beta-manganese dioxide was studied in r2SCAN+U, Reuss's bound at 300 K, where its Reuss-averaged bulk modulus at room temperature from r2SCAN with a Hubbard U correction equals 238.8 GPa. Experimentally, it has a bulk modulus of 260 GPa (pyrolusite, isothermal).

Within r2SCAN+U, Reuss's bound at 300 K, Mg2NiTa2O8 (C2/c) is found to have a Reuss-averaged bulk modulus at room temperature from r2SCAN with a Hubbard U correction of 150.4 GPa.

Within r2SCAN+U, Reuss's bound at 300 K, triclinic GaFeBi2O6 (P1) is found to have a Reuss-averaged bulk modulus at room temperature from r2SCAN with a Hubbard U correction of 75.6 GPa.

Within r2SCAN+U, Reuss's bound at 300 K, rhombohedral VNiF6 (R-3) is found to have a Reuss-averaged bulk modulus at room temperature from r2SCAN with a Hubbard U correction of 22.6 GPa.

orthorhombic Sc8Ni2BaO15 (Cmc21) was studied in r2SCAN+U, Reuss's bound at 300 K, where its Reuss-averaged bulk modulus at room temperature from r2SCAN with a Hubbard U correction equals 148.6 GPa.

Within r2SCAN+U, Reuss's bound at 300 K, triclinic Ni9ZnO10 (P-1) is found to have a Reuss-averaged bulk modulus at room temperature from r2SCAN with a Hubbard U correction of 200.5 GPa.

α-copper iodate was studied in r2SCAN+U, Reuss's bound at 300 K, where its Reuss-averaged bulk modulus at room temperature from r2SCAN with a Hubbard U correction equals 26.9 GPa.

crednerite MnCuO2 was studied in r2SCAN+U, Reuss's bound at 300 K, where its Reuss-averaged bulk modulus at room temperature from r2SCAN with a Hubbard U correction equals 105.3 GPa. Experiment gives MnCuO2 (C2/m) a bulk modulus of 116 GPa (monoclinic distorted delafossite, powder, synchrotron XRD in diamond anvil cell).